When NaLiCa$_4$Sb$_2$O$_2$ (P4/mmm) is calculated with r2SCAN+rVV10, the mean atomic volume is 20.2 Å³/atom.
We ran HSE06 on bismuth niobium oxide (Bi$_3$NbO$_7$) (C222$_1$) and found that its mean atomic volume is 14.8 Å³/atom.
When MgGeN$_2$ (I$\bar{4}$2d) is calculated with r2SCAN, the mean atomic volume is 11.7 Å³/atom.
When Y$_4$C$_{12}$P$_3$ (P$\bar{3}$m1) is calculated with rev-vdW-DF2, the mean atomic volume is 13.7 Å³/atom.
When Ta2VO6 (P42/mnm) is measured, the volume is 11.05 Å³/atom (diffraction). When Ta2VO6 (P42/mnm) is calculated with r2SCAN, the mean atomic volume is 11.5 Å³/atom.
We ran r2SCAN+rVV10 on NaNbTe₂ (#194) and found that its mean atomic volume is 25.1 Å³/atom.
We ran HSE06 on KYCu$_2$B$_2$S$_6$ (P$\bar{3}$) and found that its mean atomic volume is 23.3 Å³/atom.
We ran r2SCAN on cadmium oxide (CdO$_2$) (Pnnm) and found that its mean atomic volume is 12.7 Å³/atom.
We ran r2SCAN on barium lanthanum zinc telluride (BaLa$_2$ZnTe$_5$) (I4/mcm) and found that its mean atomic volume is 33.6 Å³/atom.
When GaAlI4 (C2/c) is calculated with r2SCAN, the mean atomic volume is 42.5 Å³/atom.
We ran r2SCAN on TiPd5Hg2 (P4/mmm) and found that its mean atomic volume is 16.1 Å³/atom.
When La5Rh3 (P4/ncc) is calculated with r2SCAN, the mean atomic volume is 27.1 Å³/atom.
When C$_8$H$_8$Br (C222) is calculated with r2SCAN+rVV10, the mean atomic volume is 11.0 Å³/atom.
We ran r2SCAN+D4 on scandium titanium nitride (ScTi$_2$N$_2$) (P$\bar{3}$m1) and found that its mean atomic volume is 12.0 Å³/atom.
In experiments on SnSe (Fm-3m), the volume is 27.27 Å³/atom (diffraction). When tin selenide (SnSe) (R$\bar{3}$m) is calculated with rev-vdW-DF2, the mean atomic volume is 29.0 Å³/atom.
We ran r2SCAN on iridium boride (Ir$_2$B) (P6$_3$/mmc) and found that its mean atomic volume is 11.8 Å³/atom.
We ran PBEsol on the Zr-Re-Os compound Zr$_5$ReOs$_4$ (R$\bar{3}$m) and found that its mean atomic volume is 17.2 Å³/atom.
We ran r2SCAN on Sc2O2Te (C2/c) and found that its mean atomic volume is 17.0 Å³/atom.
When manganese tantalum niobium sulfide (MnTa$_2$NbS$_6$) (P$\bar{1}$) is calculated with r2SCAN, the mean atomic volume is 18.8 Å³/atom.
When Y$_4$SiSe$_3$ (R$\bar{3}$m) is calculated with PBEsol, the mean atomic volume is 23.5 Å³/atom.
When CdSb$_2$Se$_2$S$_2$ (R$\bar{3}$m) is calculated with r2SCAN+D4, the mean atomic volume is 24.6 Å³/atom.
We ran r2SCAN+rVV10 on the Ru-Ta-In compound Ru$_2$TaIn (Fm$\bar{3}$m) and found that its mean atomic volume is 15.7 Å³/atom.
When Sr$_3$Mg$_3$Pt$_5$TiO$_{18}$ (C2) is calculated with r2SCAN, the mean atomic volume is 14.0 Å³/atom.
We ran r2SCAN on BeV4Se8 (F-43m) and found that its mean atomic volume is 19.8 Å³/atom.